First-principles data

When CsBe2BO3F2 (R32) is calculated with DFT-r2SCAN, the atomic volume is 13.6 Å³/atom. As measured, CsBe2BO3F2 (R32) has a volume of 13.58 Å³/atom (293 K, diffraction). When a two-dimensional structure of Pt3GeSe4 is calculated with HSEsol (remark: doubtful), the CBM depth below vacuum is 5.25 eV. When grattarolaite (Fe3PO7) (biaxially strained by -0.75% in the (0001) plane) is calculated with DFT-PBE (remark: not the ground state), the total magnetic moment per atom is 1.36 μB per atom. We ran PBE+U on layered Li2MnO3 (C2/m) (-0.8% uniaxial strain along [010]) (remark: doubtful) and found that its harmonic mean of the directional hole effective masses is 1.953 m_0. When Sr4PtO6 (R-3c) (under uniaxial strain of +2% in the [1-100] direction) is calculated with SevenNet-0 (machine-learned potential), the atomic volume is 15.5 Å³/atom. In the lab, unstrained Sr4PtO6 (R-3c) shows a volume of 14.81 Å³/atom (diffraction). When CrMoN2 (Cm) is calculated with DFT-PBE (remark: doubtful: it includes the strain energy of another functional's geometry), the heat of formation is -0.10 eV atom⁻¹. We ran DFT-r2SCAN on YB6 (Pm-3m) and found that its atomic volume is 9.8 Å³/atom. When a two-dimensional structure of SrBi2Se4 is calculated with revPBE+D3, the computed minimum direct band gap is 1.590 eV. We ran DFT-PBE on ordered Mg0.75Zn0.25O (R-3m) (biaxially strained by -2% in the (0001) plane) and found that its harmonic mean of the directional hole effective masses is 1.113 m_0, its elastic strain energy is 9.499 meV atom⁻¹ and its average in-plane normal stress (+ tensile, − compressive) is -7.771 GPa. When BaSrNb2O6 (R-3m) (at the lattice parameters of BaSrTi2O6) is calculated with DFT-r2SCAN, the computed E_g is 0.00 eV. We ran optB86b-vdW on TaMo3S8 (Pmm2) (remark: doubtful) and found that its D(E) averaged from about 0.4 eV below to about 0.4 eV above E_F is 0.226 states/eV per atom. We ran PET-OMAD-S (machine-learned potential) on ordered In0.5Ga0.5N (P3m1) (remark: without LO-TO splitting) and found that its ω_max(Γ) is 640 cm-1. We ran DFT-PBE on Fe4PtNi3 (Cmmm) (under uniaxial strain of +1% in the [010] direction) and found that its lattice constant a is 5.117 Å, its cell parameter along the b axis is 7.380 Å, its c is 5.123 Å, its density ρ is 10.21 g/cm^3, its average nearest-neighbor distance ⟨d_NN⟩ is 2.520 Å and its shortest Pt–neighbor distance in the first coordination shell is 2.559 Å. We ran rVV10 on MnZnCl2Br2 (C2/m) and found that its density ρ is 3.958 g/cm^3, its average nearest-neighbor distance ⟨d_NN⟩ is 2.560 Å, its lattice constant a is 12.30 Å, its cell parameter along the b axis is 3.766 Å, its c is 6.442 Å and its β (conventional cell) is 99.20 deg. We ran DFT-PBEsol on 2H-SiC (P6_3mc) and found that its Θ_D (elastic) is 1135 K. When SiC (3C, F-43m) is measured, the Debye temperature is 1200 K. We ran DFT-PBEsol on CuGa2SnN4 (P-6m2) and found that its computed E_g is 0.00 eV. When CuAlAsCl (R3m) ((0001)-plane biaxial strain: +2.4%, cell clamped out of plane) is calculated with HSE03, the computed minimum direct band gap is 2.137 eV. When WSeS (P-6m2) is calculated with GFN1-xTB (tight binding), the electron effective mass is 0.82 m_0. When alpha-CsPbI3 is calculated with MS2, the computed minimum direct band gap is 1.338 eV. We ran RPBE on AgPAsI (Pmm2) and found that its D(E) averaged from about 0.2 eV below to about 0.2 eV above E_F is 0.368 states/eV per atom and its mean magnitude of the group velocity on the Fermi surface is 7.126 10⁵ m/s. When Sn2Ge5Si5 (P1) is calculated with PET-OMAD-S (machine-learned potential) (remark: without LO-TO splitting), the ω_max(Γ) is 440 cm-1. We ran DFT-PBE on HfMoN2 (P-6m2) (at the lattice parameters of HfZrN2) and found that its average nearest-neighbor distance ⟨d_NN⟩ is 2.274 Å and its Mo-site bond length averaged over the 6 nearest neighbours is 2.261 Å. When Lu4AlNbO10 (Cc) (biaxially strained by -1.2% in the (100) plane) is calculated with DFT-PBE, the lattice constant a is 14.96 Å, the cell parameter along the b axis is 6.771 Å, the c is 10.51 Å, the density ρ is 7.134 g/cm^3, the average nearest-neighbor distance ⟨d_NN⟩ is 1.937 Å and the shortest Nb–neighbor distance in the first coordination shell is 1.832 Å. We ran DFT-PBE on MnAl (Pm-3m) (remark: not the ground state) and found that its heat of formation is -0.11 eV atom⁻¹. As measured, MnAl (phase not stated) has a formation enthalpy of -43.4 kJ/mol. We ran DFT-PBEsol on HfWSiPd (Pmmm) (on the lattice of HfWSiGe) and found that its D(E) averaged from about 0.2 eV below to about 0.2 eV above E_F is 0.604 states/eV per atom and its mean magnitude of the group velocity on the Fermi surface is 3.421 10⁵ m/s. We ran PBEsol+D3(BJ) on CaBe2CS (P3m1) (+3.6% biaxial strain in the (0001) plane) (remark: doubtful; without LO-TO splitting) and found that its ω_max(Γ) is 867 cm-1. When YSc2GaN4 (C2/m) is calculated with DFT-PBEsol, the heat of formation is -1.46 eV atom⁻¹. When Pb2InNbO6 (Amm2) is calculated with AM05 (remark: doubtful: it includes the strain energy of another functional's geometry), the heat of formation is -1.87 eV atom⁻¹. When ordered Zr0.5Ti0.5O2 (I-4m2) is calculated with DFT (LDA), the computed minimum direct band gap is 2.429 eV. When Zr0.5Ti0.5O2 (alloy, Pbcn) is measured, the band gap is 3.65 eV (diffuse reflectance at room temperature). When AlInGa6Sb6As2 (Imm2) (-2.4% uniaxial strain along [010], other dimensions held) is calculated with DFT-PBE, the elastic strain energy is 4.664 meV atom⁻¹ and the axial stress under uniaxial loading (tensile positive) is -2.209 GPa. We ran HSE06@PBE on SnPbO2 (Cmc2_1) (biaxially strained by +3% in the (001) plane) and found that its computed E_g is 2.22 eV. When double perovskite Cs2AgAsCl6 (Fm-3m) (+1.2% uniaxial strain along [001]) is calculated with DFT-PBE, the computed E_g is 1.26 eV.